Simulation summary

## beta-quartz SiO₂, +3% equibiaxial strain in (0001)
rigid-ion Morse (force field) results
E_strain: 11.39 meV/atom
average in-plane stress (tensile positive): 4.348 GPa

## SnMgO₂ (space group No. 74), biaxially strained by +3% in the (001) plane, cell otherwise fixed
rev-vdW-DF2 results
E_strain: 17.46 meV/atom
average in-plane stress (tensile positive): 5.473 GPa

## W₃MoS₈ (space group No. 44), +0.8% equibiaxial strain in (010)
PBE+D3(BJ) results
unit-cell edge length a: 3.178 Å
b lattice parameter: 24.16 Å
c: 5.505 Å
mass density: 7.103 g/cm^3
average nearest-neighbor distance: 2.409 Å
shortest bond length from S to its first coordination sphere: 2.404 Å

## La₂O₃ (space group No. 167)
DFT-PBE results
average volume per atom: 17.9 Å³ per atom
measured: La2O3 (Ia-3): volume 18.62 Å³/atom (diffraction)

## ZrTi3Si8 (space group C222), +1% biaxial strain in the (001) plane
RPBE results
theoretical energy band gap: 0.00 eV

## Pb2Zn2SeSTe2 (space group P3m1)
DFT-PBEsol results
average volume per atom: 31.9 Å³ per atom

## Au4In7Sb (space group Amm2)
LAK results
average volume per atom: 26.0 Å³ per atom

## LaNi₂Sn₂ (space group No. 129)
DFT-PBE results
largest single-site spin moment (m_max): 0.000 μ_B

## TaW (space group No. 65)
DFT-r2SCAN results
remark: without LO-TO splitting
highest-frequency Γ mode without LO–TO splitting: 196 cm^-1

## Zr4SiC (space group Imma), on the lattice of Ti4SiC
DFT-PBEsol results
density of states within about 0.4 eV of the Fermi energy: 0.578 states/eV per atom

## W₅Mo₂ (space group No. 69), [010] axis strained uniaxially by +3.6%
DFT-r2SCAN results
theoretical energy band gap: 0.00 eV

## GaB2N2As (space group P3m1), at 5 GPa
DFT-PBE results
density of states within about 0.2 eV of the Fermi energy: 0.042 states/eV per atom